Formula, Symmetry, System, Method, Remark, Result, observed
PtCu2, P-3m1, "(11-20) surface, 6.7 Å film", BLYP, doubtful: it includes the strain energy of another functional's geometry, surface formation energy 1.15 J m-2, -
alpha-Mg, -, "neutral V(Mg), relative to the pure elements, supercell of 36 atoms", PET-MAD-S 1.6 (machine-learned potential), -, E_f 0.93 eV, "Mg (hcp, P63/mmc): vacancy formation energy = 0.81 eV"
BiSb2ScTe6, #6, "two-dimensional (2D) nanosheet, 2-layer slab", LDA, doubtful, E_vac − E_CBM 5.08 eV, -
ordered PbSe0.75S0.25, #221, -, PBE0, doubtful: it includes the strain energy of another functional's geometry, ΔH_mix relative to PbS (Fm-3m) and PbSe (Fm-3m) 8.715 meV/atom, -
AgLaOS (100) surface, #129, 4.0-Å-thick slab, PBE+D3(BJ), -, E_vac − E_CBM 3.34 eV, -
ordered W0.5Mo0.5S2, #51, "two-dimensional (2D) nanosheet, 2-layer slab", HSE06, -, calculated min. direct gap 2.223 eV, "bulk W0.5Mo0.5S2 (alloy, P63/mmc): smallest direct gap = 1.86 eV (300 K, A exciton transition energy, exciton binding not added)"
AsBeNa (11-20) surface, #194, 7.6-Å-thick slab, PBE, -, E_vac − E_CBM 2.83 eV, -
Mo2Si6W (001) surface, #21, 13.2-Å-thick slab, PBEsol, -, mean nearest-neighbour (NN) spacing 2.506 Å; slab thickness between the outermost nuclei 11.04 Å; min. internuclear distance 2.430 Å, -
ordered Ge1.5Si1.5N4, #44, "neutral N(i), 28-atom host supercell", PBE, doubtful, net spin magnetisation per cell 0.500 Bohr magnetons; largest atomic spin magnetic moment 0.204 Bohr magnetons, -
C3Si13, #6, "neutral Cu(i), 32-atom host supercell", GFN1-xTB (tight binding), -, N(E) within ~0.4 eV of EF 0.158 states/eV per atom, -
Mg3SnSi2N6, P31m, -, PET-OMat-S+D3(BJ) (machine-learned potential), -, polycrystalline shear modulus in the Voigt-Reuss-Hill approximation 74.48 GPa; Hill Young's modulus EH 191.0 GPa; ω_max(Γ) of the simulation cell 1000 1/cm; ΔH_mix relative to MgSnN2 (P3m1) and MgSiN2 (P3m1) -42.02 meV/atom; VRH Poisson's ratio 0.282; longitudinal sound velocity vl (polycrystalline) 7.905 km s⁻¹, -
3R-MoSe2, -, -, LDA, -, V/N 19.7 A^3/atom, -
Pb2W (0001) surface, #180, 12.7-Å-thick slab, PET-MAD-S 1.6 (machine-learned potential), -, surface formation energy 0.46 J m-2, -
cotunnite-type CaH2, Pnma, "(010) surface, 8.9 Å film", HSE06@PBE, -, calculated electronic band gap 4.22 eV, -
rock-salt SnTe, -, -, AM05, -, calculated occupied-unoccupied gap 0.034 eV, -
Ni3Sn4 (001) surface, #12, 10.2-Å-thick slab, r²SCAN, -, work function φ 4.38 eV, -
CuAl2, Cmmm, "(010) surface, 5.8 Å film", revPBE+D3(BJ), -, work function φ 4.32 eV, -
WMoTe4, Pm, "Bi substituting for Te (site 4 of 8), 1 in 16", PBE, "doubtful: the k-mesh, or the interpolation on it, may be too coarse", N(E) within ~0.4 eV of EF 0.350 states/eV per atom, -
NbS8Sn3, -, two-dimensional (2D) nanosheet, PBE, doubtful, N(E) within ~0.4 eV of EF 0.274 states/eV per atom, -
B2 ClCs (110) surface, -, 11.2-Å-thick slab, HSE06, -, calculated electronic band gap 5.40 eV, bulk ClCs (Pm-3m): band gap = 8.2 eV
rock-salt ClNa, #225, -, PET-OMAD-S (machine-learned potential), -, V/N 22.1 A^3/atom, "volume = 22.42 Å³/atom (295 K, diffraction)"
Al4CuRh, #97, -, PBEsol, -, a 5.976 Å; lattice parameter c 4.993 Å; crystallographic density Dx 5.111 g cm⁻³; mean nearest-neighbour (NN) spacing 2.538 Å; min. internuclear distance 2.496 Å, -
Zn15P2S13, P1, close pair, MACE-MPA-0 (machine-learned potential), -, pair interaction energy E_int (negative values indicate attraction) 0.317 eV, -
ordered InSe0.5S0.5, #160, "Te(Se), sublattice concentration 1/7", LDA, doubtful: it includes the strain energy of another functional's geometry, ΔE_sub 0.52 eV, -
BN, -, "O(N) in a sheet, sublattice concentration 1/16", PBE0+D4, -, calculated widest band gap in the vicinity of the Fermi level 5.711 eV; calculated occupied-unoccupied gap 0.000 eV; net spin magnetisation per cell 1 Bohr magnetons; largest atomic spin magnetic moment 0.051 Bohr magnetons, -
C11b Si2W (001) surface, -, 3.9-Å-thick slab, LDA, -, surface formation energy 2.72 J m-2, -
BaFeO3, #221, -, MACE-MPA-0 (machine-learned potential), -, polycrystalline shear modulus in the Voigt-Reuss-Hill approximation 66.26 GPa; Hill Young's modulus EH 170.2 GPa; C11 197.2 GPa; C12 98.73 GPa; C44 80.81 GPa; VRH Poisson's ratio 0.284, -
CuO2Sn, #99, -, PBE+D3(BJ), -, N(E) within ~0.2 eV of EF 0.435 states/eV per atom; avg. Fermi velocity vF 3.300 10⁵ m/s, -
hexagonal diamond Si (10-10) surface, #194, 13.3 Å layer with hydrogen surface passivation, PBE, -, ionization potential 4.43 eV, -
ordered Ba2Hg0.5Cd0.5Sn (10-10) surface, #166, 8.7-Å-thick slab, HSE06+D3(BJ)-ATM, -, calculated electronic band gap 0.00 eV, -
YNbO4, P21, "(001) surface, 15.8 Å film", PBE0@PBE, -, E_vac − E_CBM 0.61 eV, -
ordered In0.5Ga0.5Se0.25S0.75, -, two-dimensional (2D) nanosheet, PBEsol+D3, doubtful: it includes the strain energy of another functional's geometry, ΔHf -0.56 eV atom⁻¹, -